DFT results

compound  symmetry  system  measured  functional  remark  result
CsRbPtCl4Br2  I-4m2  -  -  MS-PBEl  doubtful: it includes the strain energy of another functional's geometry  energy of formation -1.17 eV per atom
Fe4CoSi2  R-3m  -  -  r2SCAN meta-GGA  doubtful: it includes the strain energy of another functional's geometry  energy of formation -0.23 eV per atom
LiSmS2  Fd-3m  -  -  HSE06 hybrid DFT  doubtful: it includes the strain energy of another functional's geometry  energy relative to the R-3m order -252.6 meV/atom
SrMoO3  Imma  -0.8% biaxial strain in the (001) plane  -  HSE03  doubtful  density of states within about 0.4 eV of the Fermi level 0.319 states/eV per atom; energy relative to the unstrained cell 1.639 meV/atom; mean in-plane stress, positive in tension -2.664 GPa
In3Al2P3Sb2  Imm2  -  -  GW (G₀W₀@HSE06)  -  calculated smallest direct gap 1.337 eV
Sc5Sb4S  Immm  -2.4% uniaxial strain along [010]  -  r2SCAN meta-GGA  -  density of states within about 0.2 eV of the Fermi level 0.256 states/eV per atom; energy relative to the unstrained cell 7.816 meV/atom; uniaxial stress, positive in tension -4.434 GPa
Rh8Al5Ga3  R3  -  -  DFT (PBEsol)  without LO-TO splitting  top optical phonon 372 cm⁻¹
Cu7AuIn  Imm2  -  -  DFT (PBEsol)  -  density of states within about 0.2 eV of the Fermi level 0.301 states/eV per atom
Tilden's reagent  Pnma  4 GPa  -  HSE06+D3  -  calculated band gap 2.69 eV
C11H13ClN2O  P-1  -  volume = 9.93 Å³/atom (296 K, diffraction)  HSE06+D3  -  volume 9.6 Å³ per atom
CH6F6N3As  R-3m  keeping the CH6F6N3P lattice  -  HISS  -  calculated band gap 6.15 eV
CuBi  Pmma  +2% biaxial strain in the (001) plane  -  r2SCAN+D3(BJ)  doubtful  density of states within about 0.2 eV of the Fermi level 0.329 states/eV per atom
K2BaIrO4  I-4m2  biaxial ε_∥ = -2%, (001) plane  -  PBEsol+SOC  -  largest spin moment on one atom 1.379 μB; largest orbital moment on one atom, in size 0.078 μB
CuAgSbO3  Pc  -  -  DFT (PBEsol)  without LO-TO splitting  top optical phonon 602 cm⁻¹
C9H4BrN3S2  P21/c  -  a = 4.647, b = 20.92, c = 10.636 Å (single crystal, 293 K, single-crystal X-ray diffraction, on the paper's own axes)  HSE06+D3  -  lattice constant a 4.626 Å; lattice constant b 20.86 Å; lattice constant c 10.73 Å; density 1.916 g/cm³; mean distance to the nearest neighbour 1.291 Å; β of the conventional cell 93.23 °
MgGa2SSe3  P1  -  -  PET-OMat-S+D3(BJ) (machine-learned potential)  -  bulk modulus 39 GPa
Al3B3N4P2  P3m1  -  -  r2SCAN meta-GGA  -  density of states within about 0.4 eV of the Fermi level 0.090 states/eV per atom
TaTi2SiC4  P3m1  biaxial ε_∥ = -3%, (10-10) plane  -  r2SCAN meta-GGA  -  density of states within about 0.2 eV of the Fermi level 0.249 states/eV per atom; energy relative to the unstrained cell 23.95 meV/atom; mean in-plane stress, positive in tension -10.20 GPa
TiTaCo  Fmmm  biaxial ε_∥ = +4.5%, (010) plane  -  PBEsol+DMFT  -  largest lasting moment of a d shell in the paramagnet 0.197 μB; largest instantaneous moment of a d shell 1.619 μB; mass enhancement of the quasiparticles 1.186
Ti5NbCo6  Immm  -  -  DFT-LDA  -  density of states within about 0.4 eV of the Fermi level 0.930 states/eV per atom
InSn2Sb3  Cmcm  -  -  HSE06 hybrid DFT  -  density of states within about 0.4 eV of the Fermi level 0.413 states/eV per atom
Cs2MgH4  I4/mmm  -  Cs2MgH4 (Pnma): volume = 23.59 Å³/atom (diffraction)  AM05  -  volume 19.7 Å³ per atom
Sr3MnFeO7  Cmcm  -  -  SevenNet-l3i5 (machine-learned potential)  not the ground state  transverse speed of sound in a polycrystal 3.170 km/s; elastic Debye temperature 448.7 K
CsSrBi  P4/nmm  at 3 GPa  -  DFT-LDA  -  bulk modulus 30 GPa